compound & symmetry & system & theory & remark & result & experiment \\
\hline
RbOsHBr6 & P1 & - & r2SCAN+rVV10 & - & principal EFG component V$_{zz}$ at the Os site 26.4 ×10²¹ V/m²; EFG asymmetry parameter η at the Os site 0.69 & - \\
interface of GaSb with InAs$_{1-x}$Sb$_x$ (x = 0.3125), coherently strained to (001)-oriented GaSb & - & - & HSE06 + SOC & - & electron barrier from GaSb into InAs$_{0.6875}$Sb$_{0.3125}$ -0.728 eV; calculated bandgap of InAs$_{0.6875}$Sb$_{0.3125}$ 0.097 eV & - \\
monoclinic Ag$_2$AuMg$_2$ & C2/m & - & r2SCAN meta-GGA & - & principal EFG component V$_{zz}$ at the Au site -11.6 ×10²¹ V/m²; EFG asymmetry parameter η at the Au site 0.49; Au quadrupolar coupling constant C$_Q$ (absolute value) 154 MHz; highest zero-field quadrupole resonance frequency of the Au nuclei 79.9 MHz & - \\
tetragonal Al$_3$Ir & P4$_2$/mnm & 193Ir Mössbauer parameters & r2SCAN meta-GGA & - & QS(Ir) 0.45 mm/s; principal EFG component V$_{zz}$ at the Ir site 2.81 ×10²¹ V/m²; EFG asymmetry parameter η at the Ir site 0.54 & - \\
LaOBr & P4/nmm & on the r2SCAN structure & G0W0 from HSE06 & - & calculated E$_{gap}$ 6.56 eV & optical gap = 5.35 eV (powder, diffuse reflectance edge) \\
Ca3(BH4)3(BO3) & Cmc21 & electrons & HSE06 + SOC & - & thermopower S with 1e+21 carriers/cm³ at room temperature -30 μV K⁻¹ & - \\
monoclinic BaMo$_8$O$_{24}$Sr$_7$ & P2 & - & r2SCAN+U shifted to the HSE06 gap & - & optical absorption coefficient for vertical transitions at a wavelength of 589 nm 25 per μm; ideal PCE at 0.5 μm absorber thickness (direct transitions only) 21.8 % & - \\
hexagonal AsAuCa & P6$_3$/mmc & - & r2SCAN meta-GGA & - & Au quadrupolar coupling constant C$_Q$ (absolute value) 554 MHz; highest zero-field quadrupole resonance frequency of the Au nuclei 277 MHz & - \\
Ca2CuAu & Amm2 & - & r2SCAN meta-GGA & - & Au quadrupolar coupling constant C$_Q$ (absolute value) 207 MHz; highest zero-field quadrupole resonance frequency of the Au nuclei 112 MHz & - \\
tetragonal Cr$_3$IrV$_4$ & P4/mmm & 193Ir Mössbauer parameters & r2SCAN meta-GGA & - & QS(Ir) 0.60 mm/s; principal EFG component V$_{zz}$ at the Ir site 3.88 ×10²¹ V/m²; EFG asymmetry parameter η at the Ir site 0.00 & - \\
monoclinic Al$_4$O$_8$Ti & C2/m & substitutional vanadium impurity at the Ti site & r2SCAN with HSE06 band edges & - & PL FWHM (300 K, hole capture, initial charge 0) 0.70 eV & - \\
orthorhombic Ge$_2$PtY & Immm & electron carriers & r2SCAN + SOC & The undoped crystal's own electrons and holes change the coefficient by 10 μV/K or more up to 10²¹ per cm³ at 300 K, up to 10²¹ at 600 K and up to 10²¹ at 900 K, and the second set's often at heavier doping and lower temperature too. Those values, of which some even have their sign reversed, hang on the overlap, and on giving electrons and holes the same relaxation time. HSE06 gives these bands no gap & thermopower S with 1e+20 carriers/cm³ at 600 K 4 μV K⁻¹ & - \\